DFT results

compound  symmetry  system  method  result  experimental value
Ra3SiO  Pnma  -  HSE06 hybrid DFT  calculated VBM–CBM gap 0.74 eV  -
Ni6V2O9  R-3  -  r2SCAN+U  bulk modulus B 189 GPa  -
Lu4NiAu3Pb4  P-43m  -  r2SCAN meta-GGA  formation energy -0.67 eV/atom  -
Pd3S  Cmcm  -  r2SCAN meta-GGA  formation energy -0.27 eV/atom  -
SrCaTiO4  P4/nmm  -  r2SCAN meta-GGA  calculated VBM–CBM gap 2.37 eV  -
BaCa4Si2N6  C2/c  -  r2SCAN meta-GGA  formation energy -1.27 eV/atom  -
ThMo6As2Te6  R-3  -  r2SCAN meta-GGA  shear modulus μ 38 GPa; Young's modulus 99 GPa  -
HfW8Al  C2/m  -  r2SCAN meta-GGA  bulk modulus B 265 GPa  -
Cu2GaAlTe4  Pmn21  (110) face  r2SCAN+rVV10  surface formation energy 0.44 J m⁻²  -
La2O2(CO3)  C2/c  -  SCAN  theoretical density 5.38 g/cm^3  -
Ti3Sn9O16  C222  -  r2SCAN meta-GGA  mean atomic volume 15.7 Å3/atom  -
MnBr2  P-3m1  -  r2SCAN+rVV10  mean atomic volume 26.6 Å3/atom  -
Li2Ga2TiGeO8  P2221  (110) surface  r2SCAN meta-GGA  surface formation energy 1.14 J m⁻²  -
Pb2Mo3O8  R3m  -  r2SCAN meta-GGA  mean atomic volume 14.8 Å3/atom  -
Ti4Re3Pd  P4/mmm  (210) surface  r2SCAN meta-GGA  surface formation energy 3.00 J m⁻²  -
FeSi-type OsSi  -  -  r2SCAN meta-GGA  theoretical density 13.47 g/cm^3; energy relative to competing phases -2 meV/atom; crystal binding energy relative to isolated atoms 6.77 eV/atom  density 13.71 g/cm³ (FeSi type)
Co5Si  P4/mmm  (001) surface  r2SCAN meta-GGA  surface formation energy 2.18 J m⁻²  -
NaCu4Cd2ZnGa4  P4/mbm  (201) face  r2SCAN meta-GGA  work function φ 3.76 eV  -
Mn2FeNiB4  P-1  -  r2SCAN meta-GGA  maximum atomic magnetic moment μ_max 2.21 μ_B; volume magnetization μ0M 0.00 T; absolute spin polarisation at the Fermi level 0.00 %; lowest energy among non-FM spin configurations, referenced to FM -17.1 meV per magnetic atom  -
VNiB  Cmcm  -  r2SCAN meta-GGA  magnetic moment per atom 0.00 μB per atom  -
Rh2(TeO3)3  Pnma  -  r2SCAN meta-GGA  theoretical density 6.56 g/cm^3; energy relative to competing phases 32 meV/atom; crystal binding energy relative to isolated atoms 4.06 eV/atom  -
Ni5Ta3O12  R3c  -  r2SCAN, harmonic  r2SCAN-calculated lowest optical vibrational frequency at Γ (minus sign for imaginary modes) 73 1/cm; highest optical phonon frequency at the Gamma point calculated with r2SCAN without LO/TO splitting 798 1/cm; r2SCAN minimum phonon frequency ω_min over cell-doubling modes (< 0 if imaginary) 56 1/cm; largest imaginary phonon frequency (r2SCAN, given as negative, 0 if none) 0 1/cm; highest lattice vibrational frequency from the r2SCAN meta-GGA 798 1/cm; mean phonon wavenumber at the r²SCAN level 327 1/cm  -
K7Sc8SbSe18  C2/m  (100) face  r2SCAN+rVV10  surface formation energy 0.55 J m⁻²  -
K3SbO3  P213  -  r2SCAN+rVV10  bulk modulus B 26 GPa  -
Zn4Ta2O9  P-3c1  neutral O vacancy defect (Vac_O), O-rich  HSE06 hybrid DFT  defect formation enthalpy ΔHf 4.64 eV  -
ordered In0.25Ga0.75N  Pmn21  (230) face  r2SCAN meta-GGA  surface formation energy 1.79 J m⁻²  -
Cs12HfSiTe2F16  R-3m  -  r2SCAN+rVV10  bulk modulus B 25 GPa  -
Rh3Zn4  R-3  (3-2-12) face  r2SCAN meta-GGA  surface formation energy 1.76 J m⁻²  -
Zn2NCl  Pna21  -  r2SCAN+rVV10  shear modulus μ 27 GPa; Young's modulus 69 GPa  -
Cs2AgAlF6  Fm-3m  -  r2SCAN+rVV10  theoretical density 5.32 g/cm^3; energy relative to competing phases -25 meV/atom; crystal binding energy relative to isolated atoms 4.47 eV/atom  -
Cu4Mg7PtAl4Se16  P-4  -  r2SCAN meta-GGA  formation energy -0.97 eV/atom  -
NaNbF6  R-3  -  r2SCAN meta-GGA  bulk modulus B 3 GPa  NaNbF6 (Fm-3m): bulk modulus 14.6 GPa (high-pressure powder diffraction)